ZrTa2Nb3(110) slab in P4/mmm, no. 123, t_film = 7.0 Å | HSE06 hybrid DFT | WF 4.72 eV
Mg7In2 in P-31m, (10-10) surface, 9.5 Å film | GAM | WF 3.58 eV
Co5Ag3 in P3m1, no. 156 | r2SCAN meta-GGA | enthalpy of formation 0.28 eV/atom
Rb2YScS4(11-20) slab in P-3m1, no. 164, t_film = 7.8 Å | BEEF-vdW | electron affinity (EA) 2.42 eV
IrNiO4 in I41md | r2SCAN-L | density of states within about 0.4 eV of the Fermi energy 0.504 states/eV per atom | electron spin polarization in an energy window around E_F 17.10 % | largest atomic spin magnetic moment 0.928 Bohr magnetons
ordered GeS0.25Se0.75, Te-on-Se substitution (site 1 of 2) in a sheet, doped with 16.7% tellurium | PBEsol+SOC | computed widest band gap in the vicinity of the Fermi level 0.813 eV | computed energy separation between the highest filled and lowest empty states 0.813 eV
SrIn5(10-10) slab in P6/mmm, no. 191, t_film = 4.5 Å | r2SCAN+rVV10 | surface energy σ 0.71 J m-2
Ga2AlBAs4 in Cm | DFT (PBEsol) | directionally averaged hole effective mass (harmonic mean) 0.144 m0 | shear modulus (VRH average) 50.90 GPa | Young's modulus E in the Hill approximation 126.2 GPa | Poisson's ratio ν_H in the Hill approximation 0.240 | estimated Vickers hardness (empirical correlation) 7.686 GPa
CoAl2S4 in I41/amd | r2SCAN meta-GGA (remark: not the ground state) | lattice parameter a 7.050 angstrom | length of lattice vector c 9.965 angstrom
YSc2InN in P4/mmm, neutral H interstitial, 30-atom cell | r2SCAN meta-GGA | density of states within about 0.4 eV of the Fermi energy 0.445 states/eV per atom
In2BAs3 in P3m1, no. 156, Cd-on-In substitution (site 4 of 4), 1 in every 16 substituted | DFT (PBEsol) (remark: doubtful: the moment doesn't fit the electron count, so bands are partly filled on this k-mesh) | total magnetic moment per cell 0.719 Bohr magnetons | largest atomic spin magnetic moment 0.070 Bohr magnetons
GeBi2Se4 in R-3m, no. 166, two-dimensional crystal, number of layers: 1 | HSE06 hybrid DFT | electron affinity (EA) 4.80 eV
L21 TaNi2Ga(110) slab, t_film = 10.4 Å | SCAN+rVV10 | density of states within about 0.2 eV of the Fermi energy 0.605 states/eV per atom
CaRhSiN in P4/nmm, no. 129 | r2SCAN meta-GGA | density of states within about 0.4 eV of the Fermi energy 0.171 states/eV per atom
AlCl3, Zn substituting for Al in a sheet, 1 in 8 | DFT (PBEsol) | energy of substitution 3.92 eV
barium trisulfide (BaS3) in Aea2, no. 41, (010) surface, t_film = 8.6 Å | HSE06 hybrid DFT | computed electronic band gap 2.62 eV; vs measured: BaS3 (P-421m): optical gap 2.6 eV (give or take 0.1, at room temperature, from a Tauc plot of transmittance, on a polycrystalline film)
Ti6CoCu5 in Cmm2 | HSE06 hybrid DFT | computed electronic band gap 0.00 eV
potassium monoferrite (KFeO2) in I-42d, no. 122, Mn-on-Fe substitution, 1 in every 8 substituted | r2SCAN+rVV10 | total magnetic moment per cell 1 Bohr magnetons | largest atomic spin magnetic moment 3.662 Bohr magnetons
Tl2PdCl3Br in Amm2, no. 38, Zn-on-Tl substitution, 1 in every 8 substituted | DFT (PBEsol) | energy of substitution 1.39 eV
SrPd2Ga in P63/mmc, no. 194 | HSE06 hybrid DFT | density of states within about 0.4 eV of the Fermi energy 0.390 states/eV per atom
In6Ga2TeSe7 in Cm, no. 8 | TM | effective mass of electrons 0.13 m0
Y8SiAs4S3 in R-3m, Bi substituting for As (site 1 of 2), 1 in 8 | HSE06 hybrid DFT | energy of substitution 1.86 eV
Zr2CoS4(010) slab in Cm, no. 8, t_film = 7.2 Å | r2SCAN meta-GGA | largest atomic spin magnetic moment 1.889 Bohr magnetons
Al2BP3, slab cut parallel to the (100) plane, ~7 Å thick, indexed on the ordered crystal's axes, outermost P replaced by As | DFT (PBEsol) | electron affinity (EA) 4.72 eV